First-principles data

DFT-PBEsol gives SbAlNP in P3m1 a formation energy of -0.05 eV per atom.

DFT (r2SCAN) predicts that ScAl2B3N6 in P-6m2 (remark: doubtful: it includes the strain energy of another functional's geometry) has a formation energy of -0.16 eV per atom.

DFT (r2SCAN) predicts that MgZnAl$_4$O$_8$ in F$\bar{4}$3m (remark: doubtful: it includes the strain energy of another functional's geometry) has a formation energy of -3.14 eV per atom.

LAK gives TaAgO$_3$ in Pm$\bar{3}$m (remark: doubtful: it includes the strain energy of another functional's geometry) a formation energy of 0.38 eV per atom.

DFT (r2SCAN) predicts that BaMnAsBi in I4/mmm (remark: doubtful: it includes the strain energy of another functional's geometry) has a formation energy of -0.89 eV per atom.

PBE+U predicts that Rb3K2Mn3O6 in I-42d has a formation energy of -1.63 eV per atom.

PET-MAD-S 1.6 (machine-learned potential) gives titanium aluminide in R$\bar{3}$m a formation energy of -0.23 eV per atom. In experiments on TiAl (P4/mmm), the formation enthalpy is -72.81 kJ/mol.

LAK gives Al2TaNbO8 in C2 (remark: doubtful: it includes the strain energy of another functional's geometry) a formation energy of -3.10 eV per atom.

SevenNet-0 (machine-learned potential) gives Mo$_4$Co$_3$Ni$_5$Sn$_4$ in P$\bar{4}$3m a formation energy of -0.01 eV per atom.

DFT-PBE gives cubic perovskite potassium bismuthate a formation energy of -1.08 eV per atom.

DFT-PBEsol gives Ba$_3$Ti$_2$SnO$_9$ in Cmmm a formation energy of -2.89 eV per atom.

PBEsol+D3(BJ) gives Na$_5$Sb$_5$P$_6$H$_2$ in Cm (remark: doubtful: it includes the strain energy of another functional's geometry) a formation energy of -0.03 eV per atom.

PBE+U predicts that Ca2MnGaO5 in Cc has a formation energy of -2.72 eV per atom.

WC predicts that W2MoCrC4 in Cm has a formation energy of -0.18 eV per atom.

DFT-PBE gives Ba$_2$HfTiO$_6$ in Fm$\bar{3}$m (remark: doubtful: it includes the strain energy of another functional's geometry) a formation energy of -3.25 eV per atom.

DFT (LDA) gives Hf$_2$ZrO$_6$ in Immm (remark: doubtful: it includes the strain energy of another functional's geometry) a formation energy of -3.84 eV per atom.

DFT-PBEsol predicts that platinum silicide in P6$_3$/mmc has a formation energy of -0.63 eV per atom. When PtSi (Pnma) is measured, the formation enthalpy is -120 kJ/mol, or -0.62 eV/atom (298.15 K).

SevenNet-0 (machine-learned potential) predicts that Ga$_2$ScAlO$_6$ in R3 has a formation energy of -2.56 eV per atom.

RPBE predicts that AuCdIn$_8$ in C222 has a formation energy of -0.03 eV per atom.

DFT-PBEsol gives LiMgGa2Ge2 in P3m1 a formation energy of -0.16 eV per atom.

TPSS gives Nb$_2$WIrO$_8$ in Cmm2 (remark: doubtful: it includes the strain energy of another functional's geometry) a formation energy of -1.90 eV per atom.

DFT-PBE gives ScInAl2N4 in Pm a formation energy of -0.98 eV per atom.

DFT-PBEsol gives Mg$_2$ZnO$_3$ in P6$_3$/mmc a formation energy of -2.27 eV per atom.

LAK predicts that lithium aluminum telluride in R3m has a formation energy of -0.68 eV per atom.

PET-OMat-S (machine-learned potential) predicts that ordered GaP$_{0.625}$As$_{0.375}$ in Pm has a formation energy of -0.37 eV per atom.

DFT (LDA) gives As$_2$PBr in P3m1 (remark: doubtful: it includes the strain energy of another functional's geometry) a formation energy of -0.11 eV per atom.

PET-OMat-S (machine-learned potential) predicts that SnSi$_3$CGe$_3$ in Amm2 has a formation energy of 0.41 eV per atom.

DFT (LDA) gives ordered In$_{0.2}$Ga$_{0.8}$P in Imm2 a formation energy of -0.37 eV per atom.

PBE+D3 gives ordered Mg$_{0.75}$Zn$_{0.25}$O in P4/mmm a formation energy of -2.42 eV per atom.

DFT-PBEsol predicts that Na2O in Pnma (remark: doubtful: it includes the strain energy of another functional's geometry) has a formation energy of -1.16 eV per atom. Experiment gives Na2O (anti-fluorite, Fm-3m) a formation enthalpy of -99.4 kcal/mol (298 K).

PBE+U gives YMn₆NiO₁₂ in No. 12 a formation energy of -2.12 eV per atom.

WC gives Cd$_6$S$_2$Se$_3$Te in P3m1 (remark: doubtful: it includes the strain energy of another functional's geometry) a formation energy of -0.53 eV per atom.